Calculations on cassiterite (SnO2) with r²SCAN+rVV10 yield a calculated max. energy gap near EF of 1.358 eV and a calculated energy gap between occupied and unoccupied states of 1.358 eV. When it is measured, the band gap is 3.5 eV (rutile).
With HSEsol, we obtain for cubic Sc2O3 a calculated max. energy gap near EF of 5.651 eV and a calculated energy gap between occupied and unoccupied states of 5.651 eV. Experimentally, it has a band gap of 6.0 eV (approximate).
With PBE+D3, we obtain for ordered Mg0.5Zn0.5O in #156 (at a (0001) biaxial strain of +0.8%) a calculated max. energy gap near EF of 1.842 eV and a calculated energy gap between occupied and unoccupied states of 1.842 eV. In the lab, Mg0.5Zn0.5O (alloy) shows a band gap of 4.5 eV (film, metastable solid solution).
With SCAN, we obtain for the point defect Pb_Ga in MgScGaO4 in #160 (on 1 of 4 sublattice sites) (remark: doubtful) a calculated max. energy gap near EF of 1.609 eV.
Calculations on Na2Mn3O7 in #2 with PBE0 yield a calculated max. energy gap near EF of 4.189 eV, a calculated energy gap between occupied and unoccupied states of 4.189 eV and a maximum spin magnetic moment on a single atom of 2.962 μ_B.
Calculations on the point defect Ni_Au in LiAuF6 in #148 (on 1 of 4 sublattice sites) with r²SCAN+rVV10 yield a calculated max. energy gap near EF of 1.773 eV and a calculated energy gap between occupied and unoccupied states of 0.042 eV.
With HSE06@PBE, we obtain for a neutral Ge vacancy (4-fold site) in γ-Ge3N4 in Fd-3m (28-atom cell) a calculated max. energy gap near EF of 1.440 eV and a calculated energy gap between occupied and unoccupied states of 1.155 eV.
Calculations on the point defect Cl_Se in rock-salt PbSe in #225 (on 1 of 16 sublattice sites) with GGA-PBE yield a calculated max. energy gap near EF of 0.232 eV and a calculated energy gap between occupied and unoccupied states of 0.000 eV. When undoped PbSe (NaCl type, Fm-3m) is measured, the band gap is 0.26 eV (at L).
Calculations on ordered Si0.5Ge2.5N4 in #9 with PBE0@PBE yield a calculated max. energy gap near EF of 4.947 eV and a calculated energy gap between occupied and unoccupied states of 4.947 eV.
With rSCAN, we obtain for Al2Se3 in #9 a calculated max. energy gap near EF of 2.454 eV and a calculated energy gap between occupied and unoccupied states of 2.454 eV. In experiments on Al2Se3 (Cc), the band gap is 3.1 eV.
With GGA-PBE, we obtain for NaLiNb2O6 in #146 a calculated max. energy gap near EF of 3.179 eV and a calculated energy gap between occupied and unoccupied states of 3.179 eV.
Calculations on the point defect Te_Se^0 in TeSe2 in #96 (24 atoms per supercell) with GGA-PBEsol yield a calculated max. energy gap near EF of 0.420 eV and a calculated energy gap between occupied and unoccupied states of 0.420 eV.